Calculated properties

[DFT-PBEsol] indium sulfide In2S3 (space group No. 109): calculated largest gap near E_F = 1.813 eV, calculated E_gap (HOMO-LUMO) = 1.813 eV [lab value: In2S3 (I41/amd): band gap 2.1 eV]
[DFT (LDA)] magnesium cadmium mercury telluride MgCdHgTe3 (space group No. 8), aluminum on the mercury site (Al_Hg), 1-in-6 replacement: calculated largest gap near E_F = 0.568 eV, calculated E_gap (HOMO-LUMO) = 0.000 eV
[RS-DDH] delafossite CuGaO2, antimony on the gallium site (Sb_Ga), Sb doping level: 14.3%: calculated largest gap near E_F = 2.571 eV, calculated E_gap (HOMO-LUMO) = 2.571 eV [lab value: undoped CuGaO2 (R-3m): band gap 2.55 eV (powder, optical absorption)]
[r2SCAN+D3(BJ)-ATM] SrAg2SnS3Se (space group No. 1), vanadium on the tin site, 1-in-4 replacement: calculated largest gap near E_F = 0.503 eV, calculated E_gap (HOMO-LUMO) = 0.000 eV
[r2SCAN+D3(BJ)] Lu2Si2O7 (space group No. 12), silver on the silicon site (Ag_Si), 1-in-6 replacement: calculated largest gap near E_F = 3.638 eV, calculated E_gap (HOMO-LUMO) = 0.529 eV [lab value: undoped Lu2Si2O7 (C2/m): optical gap 7.15 eV (10 K, exciton peak in synchrotron VUV luminescence excitation)]
[DFT-HSE06] cadmium zinc telluride CdZn7Te8 (space group No. 8), aluminum on the zinc site (Al_Zn) (site 6 of 7), 1-in-21 replacement: calculated largest gap near E_F = 1.522 eV, calculated E_gap (HOMO-LUMO) = 0.000 eV
[DFT (LDA)] TlAsSe3 (space group No. 4), neutral selenium monovacancy (V_Se) (site 2 of 3), supercell of 40 atoms: calculated largest gap near E_F = 0.758 eV, calculated E_gap (HOMO-LUMO) = 0.758 eV
[DFT-r2SCAN] cubic pyrochlore Ca2Nb2O7, silicon on the oxygen site (Si_O) (next to 4 Ca), 1-in-28 replacement (remark: doubtful: the moment doesn't fit the electron count, so bands are partly filled on this k-mesh): calculated largest gap near E_F = 1.528 eV, calculated E_gap (HOMO-LUMO) = 0.000 eV [lab value: undoped Ca2Nb2O7 (phase not stated): band gap 4.3 eV (powder)]
[DFT-HSE06] CdSnP2 chalcopyrite: calculated largest gap near E_F = 1.161 eV, calculated E_gap (HOMO-LUMO) = 1.161 eV [lab value: band gap 1.17 eV (chalcopyrite)]
[vdW-DF-cx] lead tin sulfide Pb3SnS4 (space group No. 31), selenium on the sulfur site (Se_S) (site 2 of 3), 1-in-16 replacement: calculated largest gap near E_F = 0.439 eV, calculated E_gap (HOMO-LUMO) = 0.439 eV
[GW (G0W0 from r2SCAN)] SrNi2As2O8 (space group R-3), Cl substituting for O (4-fold site), 1 in 32: calculated largest gap near E_F = 2.217 eV, calculated E_gap (HOMO-LUMO) = 2.217 eV
[AM05] ZnSnPSb (space group Cc), Si substituting for P, 10% Si: calculated largest gap near E_F = 0.209 eV, calculated E_gap (HOMO-LUMO) = 0.000 eV